Simulation summary

- Tl2CaCdF6 in P4/mmm: r2SCAN average volume per atom 17.3 Å³ per atom
- Ba2InTeSe5 in Cmc21: r2SCAN+rVV10 average volume per atom 30.4 Å³ per atom
- Na4Sm3BiSe8 in R-3m: r2SCAN+rVV10 average volume per atom 26.2 Å³ per atom
- BaPd in P63/mmc: r2SCAN average volume per atom 31.1 Å³ per atom
- CsRbCd2Sb2 in P4mm: r2SCAN+rVV10 average volume per atom 34.9 Å³ per atom
- AgNb4P2S20 in C2/c: r2SCAN+rVV10 average volume per atom 22.3 Å³ per atom
- Ti2Ni9Zn in P4/mmm: r2SCAN average volume per atom 11.2 Å³ per atom
- ScGa in I4_1/amd: r2SCAN average volume per atom 19.9 Å³ per atom [expt.: ScGa (Cmcm): volume = 19.98 Å³/atom (diffraction)]